With DFT (PBE), we obtain for HfTiCr2N4 [P2/m] a net magnetic moment μ of 0.51 μB/atom. Calculations on RbLiTa2O6 [Pmm2] (+2% uniaxial strain along [100], other dimensions held) with PET-OMAD-S (machine-learned potential) yield an elastic strain energy of 5.605 meV atom⁻¹ and a uniaxial tensile stress (negative in compression) of 6.959 GPa. Calculations on rhombohedral germanium monotelluride (+1.6% biaxial strain in the (0001) plane, other dimensions held) with DFT (PBE) yield a lowest ω_opt(Γ) (< 0 if imaginary) of 81.61 cm-1. Calculations on Sc2TaVO8 [I-4] (-1% biaxial strain in the (001) plane) with r2SCAN meta-GGA yield a computed minimum vertical band gap of 2.903 eV. With vdW-DF-cx, we obtain for ordered Sc0.75Al0.25N [C2/m] (-0.8% biaxial strain in the (001) plane) a computed E_gap of 0.23 eV. With PBE+D3(BJ), we obtain for MgTe [Fm-3m] (-1% uniaxial strain along [111]) a computed E_gap of 0.37 eV. In experiments on unstrained MgTe (phase not stated), the band gap is 3.49 eV. With DFT (PBE), we obtain for K2OsH5Br [I4mm] (remark: not the ground state; doubtful: the gap is so narrow that the bands may be inverted) an electron effective mass m* of 2.52 m₀. With DFT (PBEsol), we obtain for CsCl-type MgAg a density of electronic states g(E) within roughly 0.2 eV on either side of the Fermi level of 0.274 states/eV per atom, an average electron speed at the Fermi level of 13.28 10⁵ m/s, an isotropic shear modulus μ (Hill approximation) of 30.53 GPa, a Hill-averaged Young's modulus of 80.47 GPa, an elastic stiffness c11 of 89.41 GPa and an elastic stiffness c12 of 65.78 GPa. In the lab, MgAg (Pm-3m) shows a C11 of 84 GPa (B2, single crystal, 298 K) and a C12 of 56.35 GPa (single crystal, 300 K, ultrasonic pulse-echo). Calculations on ScTa [P4/mmm] with MACE-MPA-0 (machine-learned potential) yield a lowest ω_opt(Γ) (< 0 if imaginary) of -31.30 cm-1. Calculations on a sheet of As2Te3 (+4.8% biaxial strain in its plane) with GLLB-SC yield a hole effective mass m_h* harmonically averaged over directions of 0.624 m₀. Calculations on AuCu3Sn4 [P-3m1] with r2SCAN meta-GGA yield a density of electronic states g(E) within roughly 0.2 eV on either side of the Fermi level of 0.330 states/eV per atom. Calculations on LiZnAlF6 [P-31c] with DFT (PBE) yield a volume per atom of 10.5 Å³/atom. With PBE+D3(BJ), we obtain for Hf2VS6 [C2/m] (+3.6% biaxial strain in the (010) plane) a density of electronic states g(E) within roughly 0.2 eV on either side of the Fermi level of 0.453 states/eV per atom, a near-E_F spin polarization of 95.30 %, a largest local spin magnetic moment μ_spin of 1.026 μ_B, an elastic strain energy of 14.00 meV atom⁻¹ and a mean biaxial stress (tension positive) of 3.028 GPa. With r2SCAN meta-GGA, we obtain for Mg3Si2GeN6 [P31m] an electron effective mass m* of 0.28 m₀. With DFT-LDA, we obtain for SnPSe3 [P2_1/c] (-2% uniaxial strain along [100]) a hole effective mass m_h* harmonically averaged over directions of 0.431 m₀, an elastic strain energy of 1.188 meV atom⁻¹ and a uniaxial tensile stress (negative in compression) of -0.792 GPa. Calculations on ordered W0.5Mo0.5Co3 [P-6m2] (+2% uniaxial strain along [0001]) with DFT (PBE) yield a volume per atom of 11.6 Å³/atom.